NbRuCoNi in Pmmm / PET-OMat-S (machine-learned potential) (remark: without LO-TO splitting) / highest zone-center phonon frequency: 246 cm⁻¹
aluminum nitride in Fm-3m, +1% uniaxial strain along [111] / MEAM (force field) (remark: without LO-TO splitting) / highest zone-center phonon frequency: 438 cm⁻¹ [experiment: AlN (F-43m): highest zone-centre phonon 646 cm⁻¹ (film, infrared spectroscopic ellipsometry)]
In2AlPAs2 in P3m1 / PET-OMAD-S (machine-learned potential) (remark: without LO-TO splitting) / highest zone-center phonon frequency: 350 cm⁻¹
molybdenum(IV) sulfide, freestanding sheet / LAK (remark: doubtful: the differences between the cells may be largely numerical noise or rounding; without LO-TO splitting) / highest zone-center phonon frequency: 461 cm⁻¹
anatase TiO2 in I41/amd, +2% biaxial strain in the (001) plane / PET-MAD-S 1.6 (machine-learned potential) (remark: without LO-TO splitting) / highest zone-center phonon frequency: 555 cm⁻¹ [experiment: unstrained TiO2 (anatase, I41/amd): highest zone-centre phonon 639 cm⁻¹ (powder, Raman)]
hexagonal close-packed zirconium, +0.5% uniaxial strain along [0001] / PET-OMAD-S (machine-learned potential) (remark: without LO-TO splitting) / highest zone-center phonon frequency: 160 cm⁻¹
Sn3Si5 in P3m1 / PET-OMat-S (machine-learned potential) (remark: without LO-TO splitting) / highest zone-center phonon frequency: 434 cm⁻¹
mercury(I) bromide in I4_1/amd / PBE+D3(BJ) (remark: without LO-TO splitting) / highest zone-center phonon frequency: 126 cm⁻¹ [experiment: HgBr (tetragonal, I4/mmm): highest zone-centre phonon 221 cm⁻¹ (Raman spectroscopy)]
MgIn3 in Pm-3m / DFT-PBE (remark: without LO-TO splitting) / highest zone-center phonon frequency: 151 cm⁻¹
ordered MgS0.4Se0.4Te0.2 in I4mm / PET-MAD-S 1.6 (machine-learned potential) (remark: without LO-TO splitting) / highest zone-center phonon frequency: 357 cm⁻¹
copper(I) aluminate in P4mm / DFT (LDA) (remark: without LO-TO splitting) / highest zone-center phonon frequency: 845 cm⁻¹ [experiment: CuAlO2 (delafossite, R-3m): highest zone-centre phonon 767 cm⁻¹ (powder, Raman spectroscopy)]
CsAgH4SO5 in Cm / MACE-MPA-0 (machine-learned potential) (remark: without LO-TO splitting) / highest zone-center phonon frequency: 3241 cm⁻¹
spinel cadmium thioaluminate / SevenNet-0+D3(BJ) (machine-learned potential) (remark: without LO-TO splitting) / highest zone-center phonon frequency: 418 cm⁻¹ [experiment: CdAl2S4 (I-4): highest zone-centre phonon 446.9 cm⁻¹ (single crystal, Raman scattering at room temperature)]
lithium-intercalated graphite (LiC6), -3% biaxial strain in the (0001) plane / PET-OMAD-S (machine-learned potential) (remark: without LO-TO splitting) / highest zone-center phonon frequency: 1591 cm⁻¹ [experiment: unstrained LiC6 (P6/mmm): highest zone-centre phonon 1595 cm⁻¹ (Raman)]
ordered Ba0.5Sr0.5Sn0.75Si1.25 in Cm / MACE-MPA-0 (machine-learned potential) (remark: without LO-TO splitting) / highest zone-center phonon frequency: 303 cm⁻¹
B2 HfPt in Pm-3m / DFT-PBEsol (remark: without LO-TO splitting) / highest zone-center phonon frequency: 108 cm⁻¹
ZnPdO2 in Pmna / DFT-PBE (remark: without LO-TO splitting) / highest zone-center phonon frequency: 596 cm⁻¹
HfZrTiO6 in P3m1 / SevenNet-0 (machine-learned potential) (remark: without LO-TO splitting) / highest zone-center phonon frequency: 615 cm⁻¹
CrMnSe2 in P4/mmm / SevenNet-l3i5 (machine-learned potential) (remark: without LO-TO splitting) / highest zone-center phonon frequency: 175 cm⁻¹
HgZnS2 in P3m1, +0.8% uniaxial strain along [0001] / PET-MAD-S 1.6 (machine-learned potential) (remark: without LO-TO splitting) / highest zone-center phonon frequency: 320 cm⁻¹
W3Re in Immm, +1.5% uniaxial strain along [001] / DFT-r2SCAN (remark: without LO-TO splitting) / highest zone-center phonon frequency: 201 cm⁻¹
SnZnS2 in Cm / MACE-MPA-0+D3(BJ) (machine-learned potential) (remark: doubtful: it relaxed to a cell whose proportions differ from the given one's by over 8%; without LO-TO splitting) / highest zone-center phonon frequency: 307 cm⁻¹
AgCuAl2 in Pmm2 / EAM (force field) (remark: doubtful: it relaxed to a cell whose proportions differ from the given one's by over 8%; without LO-TO splitting) / highest zone-center phonon frequency: 304 cm⁻¹
Ta3Hf2C5 in C2/m / SevenNet-0 (machine-learned potential) (remark: without LO-TO splitting) / highest zone-center phonon frequency: 585 cm⁻¹